Calculated properties

formula & space group & case & theory & remark & result & experimental value \\
\hline
Ca$_2$CdTeO$_6$ & R3 & - & r²SCAN & doubtful & directional harmonic mean hole mass ⟨1/m$_h$*⟩⁻¹ 2.645 m₀ & - \\
K$_2$PbSeTe & P2$_1$/m & - & PET-OMat-S+D3(BJ) (machine-learned potential) & - & bulk modulus B$_0$ 14 GPa & - \\
Ni$_3$Cu$_2$ & R$\bar{3}$m & at p = 8 GPa & MACE-MPA-0 (machine-learned potential) & - & lowest ω$_{opt}$(Γ) (< 0 if imaginary) 79.59 1/cm & - \\
Ba2LuO3F & P4/nmm & - & PBEsol & - & average electron effective mass 0.68 m₀ & - \\
La$_4$NiPt$_3$Bi$_4$ & P$\bar{4}$3m & - & PBEsol & - & calculated VBM–CBM gap 0.0 eV & - \\
LaYV$_2$O$_8$ & I$\bar{4}$m2 & - & PET-OMAD-S (machine-learned potential) & - & cell volume per atom 14 A^3/atom & - \\
HfO$_2$ & Pmn2$_1$ & [100], [010] shear strain component = +3.38% & LDA & - & calculated minimum direct energy gap 3.885 eV & unstrained HfO2 (monoclinic, P21/c): smallest direct gap 5.61 eV (powder, 300 K, diffuse reflectance) \\
Y3LuO8 & Cm & - & PBEsol & - & transverse sound velocity v$_t$ of the polycrystalline aggregate 3.142 km s⁻¹; elastic Debye temperature θ$_D$ 452.1 K & - \\
Hf$_2$Al & P6$_3$/mmc & - & HSE06 & - & formation energy per atom -0.3 eV atom⁻¹ & - \\
Cu$_2$Ga$_3$ & P$\bar{3}$m1 & - & r2SCAN+D3(BJ) & - & calculated VBM–CBM gap 0.0 eV & - \\
Eu$_2$Cu$_2$SiGe & P$\bar{6}$m2 & constrained to the Ca$_2$Cu$_2$SiGe lattice & HSE06 & doubtful: it relaxed to a cell whose proportions differ from the given one's by over 8%; without LO-TO splitting & highest phonon wavenumber at q = 0 (without LO–TO splitting) 312 1/cm & - \\
In$_2$GaAl$_2$N$_5$ & R3m & - & MACE-MPA-0 (machine-learned potential) & - & cell volume per atom 13 A^3/atom & - \\
Mg2CuAlSe4 & I-42m & +3% biaxial strain in the (100) plane & PET-OMAD-S (machine-learned potential) & - & lowest ω$_{opt}$(Γ) (< 0 if imaginary) 65.29 1/cm & - \\
WInO$_4$ & P2$_1$/c & uniaxially strained by -3.6% along [100], zero transverse strain & r2SCAN-L & - & density of states N(E) averaged over approximately E$_F$ ± 0.4 eV 0.398 states/eV per atom & - \\
Sn3Se2Te & C2/c & - & PBEsol & - & formation energy per atom -0.4 eV atom⁻¹ & - \\
HfNi$_2$P$_2$ & P$\bar{3}$m1 & - & PBEsol & - & c$_{44}$ 73.77 GPa; polarization-averaged intraband plasma energy 5.347 eV; intraband plasma energy for polarisation parallel to the basal plane 5.192 eV; Drude ħω_p (c-axis component) 5.644 eV; ρ × λ (directional average) 8.131 10⁻¹⁶ Ω m²; in-plane ρλ product 8.559 10⁻¹⁶ Ω m² & - \\
CaGeF6 & Fm-3m & - & DD-r2SCANH & - & calculated VBM–CBM gap 13.5 eV & - \\
CsZn2 & No. 74 & on the lattice of CsHg2 & PET-OMat-S (machine-learned potential) & doubtful: it relaxed to a cell whose proportions differ from the given one's by over 8%; without LO-TO splitting & highest phonon wavenumber at q = 0 (without LO–TO splitting) 111 1/cm & - \\
Sc$_3$Pd$_2$Ru & P4/mmm & - & PBEsol & - & resistivity ρ at 300 K 10 μΩ·cm & - \\
Hf$_2$InN & R$\bar{3}$m & - & PBEsol & - & cell volume per atom 16 A^3/atom & - \\
AgIn3As2Se2 & P-4m2 & - & r2SCAN0 & - & calculated minimum direct energy gap 1.261 eV & - \\
KRbLi$_2$I$_4$ & Amm2 & - & PET-MAD-S 1.6 (machine-learned potential) & - & cell volume per atom 39 A^3/atom & - \\
Pd$_2$NiIn$_4$ & R$\bar{3}$m & - & r²SCAN & doubtful: two programs disagree under PBEsol & ρ$_{calc}$ 8.576 g/cm3 & - \\
Ti$_2$GaC & R$\bar{3}$m & - & HSE06 & - & lowest ω$_{opt}$(Γ) (< 0 if imaginary) 132.3 1/cm & - \\